Computed values

Task: estimate the DFT-r2SCAN result for LiPtAl₂ [Fm3̄m].
Answer: density 7.69 g cm⁻³, E_hull (compound itself excluded from the hull) -12 meV atom⁻¹, crystal binding energy relative to isolated atoms 4.50 eV atom⁻¹ and total density of states (TDOS) at EF 0.23 per eV per atom

Q: What does DFT-r2SCAN give for BaZn₂(PO₄)₂ [P2₁/c]?
A: The mean atomic volume is 14.8 Å³/atom.
As measured, it has a volume of 14.78 Å³/atom (diffraction).